Computed values

Calculations on trigonal ordered Na0.5Li1.5SO4 in P-3, No. 147 with DFT-r2SCAN yield a density of 2.68 g/cm³, an energy above the convex hull of competing phases of 30 meV atom⁻¹ and an atomisation energy per atom of 4.46 eV atom⁻¹.
With DFT-r2SCAN, we obtain for monoclinic TlOs2VO8 in C2, No. 5 a magnetization M of 0.0 μB/atom.
Calculations on triclinic BaFe2(AsO4)2 in P1, No. 1 with r2SCAN+U yield a computed minimum direct band gap of 2.26 eV.
Calculations on monoclinic LiCd2FeTe4 in Pm, No. 6 with r2SCAN+rVV10 yield a density of 5.27 g/cm³, an energy above the convex hull of competing phases of 87 meV atom⁻¹ and an atomisation energy per atom of 2.83 eV atom⁻¹.
Calculations on rhombohedral Ag2Y2SnTe5 in R3m, No. 160 (treated as non-magnetic) with DFT-r2SCAN yield a density of 5.92 g/cm³ and an atomisation energy per atom of 3.76 eV atom⁻¹.
With HSEsol, we obtain for vacancy-ordered double perovskite caesium hafnium iodide a computed minimum direct band gap of 3.02 eV, a density of 5.15 g/cm³ and an energy above the convex hull of competing phases of -69 meV atom⁻¹.
Calculations on tetragonal protactinium tetrabromide in I41/amd, No. 141 with DFT-r2SCAN yield a shear elastic modulus of 17.3 GPa and a modulus of elasticity of 44 GPa.
Calculations on cubic CsZnBr3 in Pm-3m, No. 221 with r2SCAN+rVV10 yield a computed E_gap of 0.8 eV.
With DFT-PBE, we obtain for C16 Zr2Ni in I4/mcm a volume per atom of 18 A^3/atom. As measured, it has a volume of 18.32 Å³/atom (diffraction).
With DFT-r2SCAN, we obtain for cubic ThAl2 in Fd-3m, No. 227 a magnetization M of 0.0 μB/atom.
Calculations on tetragonal Ca2ThMn4Si4 in I4/mmm, No. 139 with DFT-r2SCAN yield a density of 5.07 g/cm³, an energy above the convex hull of competing phases of 11 meV atom⁻¹, an atomisation energy per atom of 4.35 eV atom⁻¹ and a Fermi-level density of states of 0.33 per eV per atom.
Calculations on hexagonal potassium iodide in P63/mmc, No. 194 (treated as non-magnetic) with DFT-r2SCAN yield a computed minimum direct band gap of 4.50 eV. In experiments on KI (rocksalt, Fm-3m), the band gap is 6.2 eV.
With r2SCAN+U, we obtain for AgNiF3 in Cmmm a formation energy per atom of -1.9 eV atom⁻¹.
With r2SCAN+U, we obtain for monoclinic Mn3Ti3O8 in C2/m, No. 12 a volume per atom of 12 A^3/atom.
With r2SCAN+rVV10, we obtain for monoclinic Tl3InBr6 in P21/c, No. 14 a volume per atom of 33 A^3/atom.
With DFT-r2SCAN, we obtain for CsGa3 in I-4m2 a density of 5.45 g/cm³, an energy above the convex hull of competing phases of -39 meV atom⁻¹ and an atomisation energy per atom of 2.53 eV atom⁻¹.